First-principles data

NiAs-type aluminium phosphide (112̄2) surface | r2SCAN meta-GGA | surface energy per unit area: 0.78 J m-2
rhombohedral HfLaN₂ (R3̄m, rhombohedral) | r2SCAN meta-GGA | shear modulus G: 125 GPa | modulus of elasticity: 309 GPa
orthorhombic Au₂Ag₃Ba₃ (010) surface (Cmcm, orthorhombic) | r2SCAN meta-GGA | E_vac − E_F: 2.52 eV
K3In4Bi4 (C2/m), (11-3) surface | r²SCAN+rVV10 | surface energy per unit area: 0.40 J m-2
orthorhombic Sn₃Ga₂Sm₃ (Cmcm, orthorhombic) | r2SCAN meta-GGA | mass density: 7.86 g/cm3 | decomposition energy (negative if stable): 20 meV/atom | density of states at the Fermi level: 0.28 per eV per atom
hexagonal AgMg₃ (P6₃/mmc, hexagonal) | r2SCAN meta-GGA | atomic volume: 19.7 A^3/atom
tetragonal Ta₂YLi₂O₇ (101) surface (I4/mmm, tetragonal) | r2SCAN meta-GGA (remark: perhaps lowered by a distortion) | surface energy per unit area: 0.93 J m-2
alpha-beryllium chloride (Ibam, orthorhombic) | r²SCAN+D3 | wavenumber of the strongest IR band: 492 cm⁻¹ | integrated intensity of the strongest infrared band: 624 km/mol per formula unit | ΣI_IR/V (all modes): 16.36 km/mol per Å³ | IR intensity ratio I_max/ΣI: 58 % | highest Γ-point phonon frequency without LO–TO splitting: 696 cm⁻¹
wolframite-type magnesium tungsten oxide, gap: HSE06, wavelength: 589, thickness: 500 | r²SCAN with independent particles and HSE06's gap, at long wavelengths | static refractive index in the independent-particle approximation: 2.092 | long-wavelength birefringence in the independent-particle approximation: 0.101 [measured: refractive index 2.167 (at 1064 nm, greatest principal value, prisms)]
cubic yttrium hexaboride (YB₆) (Pm3̄m, cubic) | r2SCAN meta-GGA | absorption length at 30.4 nm (TDDFT): 32.0 nm | absorption length at 58.4 nm (TDDFT): 11.4 nm | TDDFT reflectance at 30.4 nm: 1.45 % | TDDFT reflectance at 58.4 nm: 12.2 %
Sr2MnZn2As2O2 (I4/mmm) | r2SCAN meta-GGA (remark: the magnetic order is undecided) | total magnetic moment per atom: 0.54 μB per atom
triclinic MoVFeO₇ (P1̄, triclinic) | r²SCANh | maximum magnetic moment on an individual atom: 4.00 Bohr magnetons | saturation magnetisation μ_0M_s: 0.00 T | energy advantage of parallel spin alignment over the best alternative arrangement: -5 meV per magnetic atom [measured: ordered moment 4 μB (for Fe, at 4 K, by neutron diffraction)]
tetragonal Au₂NbTa₂ (001) surface (I4/mmm, tetragonal) | r2SCAN meta-GGA | E_vac − E_F: 4.80 eV
CaAl2O4 (P21/c) | HSE06 hybrid DFT | calculated lowest direct bandgap: 6.30 eV
tetragonal CoFe₅ (P4/mmm, tetragonal) | r²SCAN+DMFT at 600 K with a fixed double counting, paramagnetic, with an assumed rate for phonons | electrical resistivity at 600 K from dynamical mean-field theory: 69 μΩ·cm | paramagnetic DMFT Seebeck coefficient at 600 K: -1 μV/K
tetragonal ordered Mg₀.₂₅Zn₀.₇₅Se (110) surface (I4̄2m, tetragonal) | r2SCAN meta-GGA | surface energy per unit area: 0.45 J m-2